First-principles data

compound; space group; case; functional; remark; atomic volume [Å³/atom]; measured
monoclinic Sc₅AlIn₂N₈; P2; -0.75% equibiaxial strain in (001); SevenNet-0 (machine-learned potential); -; 11; -
cubic Lu₄CoGe₁₂; Im-3m; -; GGA-PBE; -; 19; -
orthorhombic Ta₂O₅; Pmm2; ε_[010] = -0.8%, uniaxial; PET-OMat-S+D3(BJ) (machine-learned potential); -; 13; unstrained Ta2O5 (Pmmm): volume 12.73 Å³/atom (diffraction)
YGaAl2N4; C2/m; -; LAK; doubtful: it relaxed to a cell whose proportions differ from the given one's by over 8%; 11; -
dhcp Al; -; under 1.5 GPa pressure; PET-OMAD-S (machine-learned potential); -; 16; Al (Fm-3m) at ambient pressure: volume 16.60 Å³/atom (diffraction)
rhombohedral V₂CoNiSi₂; R3m; -; SCAN; -; 13; -
orthorhombic Ti₄TaNb₂Al₉; Pmmm; -; PET-OMat-S (machine-learned potential); -; 16; -
monoclinic CoFe; P2/c; -; LDA; -; 10; CoFe (Pm-3m): volume 11.66 Å³/atom (diffraction)
LuPb2TaO6; R3; -; MACE-MPA-0 (machine-learned potential); -; 16; -
TiVMo2N4; P-6m2; -; PET-MAD-S 1.6 (machine-learned potential); -; 10; -
B20 CoGe; -; -; PW91; -; 12; -
tetragonal K₂PdCl₄; P4/mmm; -0.75% equibiaxial strain in (001); SCAN; -; 28; unstrained K2PdCl4 (P4/mmm): volume 28.77 Å³/atom (diffraction)